CdCu3O4 in Pm-3m; GGA-PBEsol; lowest optical phonon at the zone centre (negative if imaginary) 83.39 cm⁻¹
WMoRu₆ in P-6m2, +2% biaxial strain in the (0001) plane; r2SCAN+SOC; density of states within about 0.2 eV of the Fermi level 1.004 states/eV per atom
Ga3Al3P5As in P3m1, +1% biaxial strain in the (0001) plane, other dimensions held; rSCAN; computed smallest direct gap 1.688 eV
GaSe in P-6m2; PET-OMAD-S+D3(BJ) (machine-learned potential); shear modulus (Hill average) 23.24 GPa; Young's modulus (Hill average) 58.19 GPa; elastic constant C11 97.23 GPa; elastic constant C12 30.82 GPa; elastic constant C13 14.95 GPa; elastic constant C33 54.90 GPa [measured: C11 105 GPa (Brillouin scattering by Chiang et al.), C12 29 GPa (295 K, ultrasound), C13 12.2 GPa (Brillouin scattering), C33 35.1 GPa (Brillouin scattering by Chiang et al.)]
AlBNAs in R3m, -2.25% biaxial strain in the (10-10) plane; r²SCAN; computed band gap 0.3 eV
MgHgSe₂ in P-4m2; GGA-PBE; volume 29 Å³ per atom
CsKCrO₃ in Cmce; r²SCAN; net magnetic moment 0.0 μB per atom
RhCoPt2 in C2/m; GGA-PBE (remark: doubtful: it includes the strain energy of another functional's geometry); formation energy 0.0 eV per atom
Fe₂STe, isolated sheet; GGA-PBEsol (remark: doubtful); lattice constant a 3.654 Å; lattice constant b 7.248 Å; mean distance to the nearest neighbour 2.201 Å; height between the outermost atoms 3.242 Å; shortest distance from S to its first shell of neighbours 2.114 Å; longest distance from S to its first shell of neighbours 2.157 Å
MgCdSn2O6 in R3, +3% biaxial strain in the (0001) plane; MACE-MPA-0 (machine-learned potential); energy relative to the unstrained cell 21.35 meV/atom; mean in-plane stress, positive in tension 8.871 GPa
ScCrInC in P-6m2; GGA-PBE; net magnetic moment 0.3 μB per atom
Zn₃Al₅ in P2/m; r²SCAN; density 4.445 g/cm³; mean distance to the nearest neighbour 2.774 Å; lattice constant a 4.830 Å; lattice constant b 2.826 Å; lattice constant c 9.061 Å; β of the conventional cell 90.35 °
Al₆N₅P in Cm, -3% biaxial strain in the (001) plane; GGA-PBE; mean electron effective mass 0.28 electron masses
hafnium diselenide, isolated sheet; HSE; electron affinity 4.8 eV
AuCu₉Ga₂ in P3m1, -1.6% biaxial strain in the (0001) plane; AM05; density of states within about 0.4 eV of the Fermi level 0.316 states/eV per atom
In₂AlAs₃ in I-4m2; GGA-PBEsol; lattice constant a 4.200 Å; lattice constant c 17.83 Å; density 5.082 g/cm³; mean distance to the nearest neighbour 2.550 Å
TaMo in Cmmm, -0.8% biaxial strain in the (001) plane; r²SCAN; computed band gap 0.0 eV
GaB5P6 in Cm, -0.75% biaxial strain in the (001) plane; GFN1-xTB (tight binding); volume 13 Å³ per atom
InGa₃O₆ in Cm; GGA-PBEsol; density 6.087 g/cm³; mean distance to the nearest neighbour 1.889 Å; lattice constant a 12.60 Å; lattice constant b 3.141 Å; lattice constant c 5.942 Å; β of the conventional cell 103.0 °
FeCo₉ in Amm2, at 6 GPa; GGA-PBE; lattice constant a 4.023 Å; lattice constant b 2.476 Å; lattice constant c 21.41 Å; density 9.128 g/cm³; mean distance to the nearest neighbour 2.461 Å; shortest distance from Fe to its first shell of neighbours 2.472 Å
ZrTiSn₂Se₈, isolated sheet, on the lattice of ZrTiSn2S8; DFT-LDA; ionization potential 5.4 eV
ScIn₂GaO₆ in P-6m2; r²SCAN; volume 12 Å³ per atom
Rb₂LiMoF₆ in Fm-3m; GGA-PBE; largest spin moment on one atom 1.662 μB
Ni₄TiZrSi₄ in Cmmm; MACE-MPA-0 (machine-learned potential); volume 13 Å³ per atom
InGaO₃ in R3c, +1.5% uniaxial strain along [0001]; GGA-PBEsol; mean electron effective mass 0.18 electron masses
NiZnGe₂ in P-3m1; PET-OMat-S (machine-learned potential); bulk modulus 87 GPa
fluorite cerium(IV) oxide; HSE; computed smallest direct gap 3.764 eV [measured: smallest direct gap 3.27 eV (cubic fluorite, powder, UV-vis absorption)]
SbSi₂TaO₈ in I-4m2; MACE-MPA-0 (machine-learned potential); shear modulus (Hill average) 66.12 GPa; Young's modulus (Hill average) 178.2 GPa; elastic constant C11 311.2 GPa; elastic constant C12 92.70 GPa; elastic constant C13 142.4 GPa; elastic constant C33 417.9 GPa
Hf4S2Se3Te3 in P3m1; MACE-MPA-0 (machine-learned potential) (remark: doubtful: it includes the strain energy of another functional's geometry); formation energy -1.2 eV per atom
Pb2SeTe in R-3m; GGA-PBEsol; density 8.370 g/cm³; mean distance to the nearest neighbour 3.101 Å; lattice constant a 4.433 Å; lattice constant c 21.71 Å; mean distance from the Pb site to its 6 nearest neighbours 3.136 Å
SnPbTe2 in P4/nmm; PET-OMAD-S (machine-learned potential); volume 32 Å³ per atom
cinnabar-type mercuric telluride, +1% biaxial strain in the (0001) plane, other dimensions held; GGA-PBE; energy relative to the unstrained cell 0.359 meV/atom; mean in-plane stress, positive in tension 0.158 GPa